Computed values

formula  space group  case  functional  remark  result  experiment
NiPdZn2As2  #115  [100] axis strained uniaxially by -0.75%  PET-OMat-S (machine-learned potential)  -  strain energy 0.200 meV/atom; uniaxial stress (+ tensile, − compressive) -0.505 GPa  -
MnRhPtAl  F-43m  -  MS0  -  average DOS within approximately ±0.2 eV of the Fermi level 0.301 states/eV per atom; mean Fermi velocity ⟨v_F⟩ 6.111 10⁵ m/s; spin polarisation near the Fermi level 39.15 %; max. atomic spin moment m_s 3.937 μ_B  -
InN  #216  -4.5% (110) biaxial strain  vdW-DF3-opt1  without LO-TO splitting  highest-frequency Γ mode without LO–TO splitting 490 cm⁻¹  InN (F-43m): highest zone-centre phonon 457 cm⁻¹ (film, Raman scattering)
Sc3InO4Cl2Br2  Fmm2  -  r2SCAN+D3(BJ)  -  effective mass of electrons 0.78 m₀  -
GaIn4N5  #119  -  GGA-PBEsol  without LO-TO splitting  highest-frequency Γ mode without LO–TO splitting 601 cm⁻¹  -
RuCoNiAl3  #99  -1% (110) biaxial strain  GGA-PBEsol  -  lowest optical-branch frequency at the BZ center (negative for an imaginary mode) 138.5 cm⁻¹  -
PbGe7  #156  -  r²SCAN  -  volume per atom 24.9 A^3/atom  -
B4P2AsSb  #115  -  PET-OMAD-S (machine-learned potential)  -  C44 117.9 GPa; ν (Hill average) 0.204; Vickers hardness (empirical model) 15.39 GPa; polycrystalline longitudinal sound velocity 7.673 km/s; v_t (polycrystal) 4.678 km/s; elastic Debye temperature θ_D 646.8 K  -